Within DFT (LDA), Ag<sub>2</sub>HfBr<sub>4</sub>Cl<sub>2</sub> (C2/m) (remark: doubtful) is found to have an electron band mass of 0.96 m_0.

Pb<sub>4</sub>GeSn<sub>3</sub> (Cmm2) (+2.4% uniaxial strain along [001]) was studied in r2SCAN+SOC, where its volume per atom equals 37.2 A^3/atom.

Within SevenNet-l3i5 (machine-learned potential), GaSbO4 (C2/m) is found to have a lowest zone-center optical phonon frequency (negative if imaginary) of 101.9 cm-1.

Within r2SCAN+D3(BJ), scheelite-type scandium orthovanadate (I4<sub>1</sub>/a) is found to have a formation enthalpy of -3.14 eV atom⁻¹.

TiAl<sub>2</sub> (Cmmm) was studied in EAM (force field), where its volume per atom equals 16.6 A^3/atom. In experiments on TiAl2 (Cmmm), the volume is 16.09 Å³/atom (diffraction).

Within DFT (r2SCAN), Cd<sub>2</sub>HgMgTe<sub>4</sub> (Pmm2) is found to have a harmonic average of the effective mass of holes over crystal directions of 0.229 m_0.

Ba2TeS (P4/mmm) was studied in DFT (r2SCAN), where its ω<sub>max</sub>(Γ) of the simulation cell equals 133.7 cm-1 and its ΔE<sub>mix</sub> vs. Fm-3m BaTe and Fm-3m BaS equals 92.15 meV/atom.

PbMg4Se5 (Imm2) (on the lattice of PbCd4Se5) was studied in DFT (r2SCAN), where its computed lowest direct band-gap energy E<sub>dir</sub> equals 2.232 eV.

Within WC, SrZnSi<sub>2</sub>N<sub>4</sub> (I-4) is found to have a harmonic average of the effective mass of holes over crystal directions of 1.665 m_0.

La<sub>2</sub>AsTe (P4/mmm) was studied in HISS, where its c<sub>13</sub> equals 19.40 GPa, its c<sub>33</sub> equals 164.2 GPa, its c<sub>44</sub> equals 24.65 GPa, its ν (Hill average) equals 0.259, its longitudinal acoustic velocity (polycrystalline average) equals 4.356 km s⁻¹ and its polycrystalline shear wave velocity equals 2.483 km s⁻¹.

Within WC, Ti<sub>3</sub>NbCN<sub>3</sub> (R3m) is found to have a DOS within ~0.2 eV of E<sub>F</sub> of 0.379 states/eV per atom.

Within DFT (r2SCAN), SrAg<sub>2</sub>SiS<sub>3</sub>Se (P1) (on the lattice of BaAg2SiS3Se) is found to have a lowest zone-center optical phonon frequency (negative if imaginary) of 39.20 cm-1.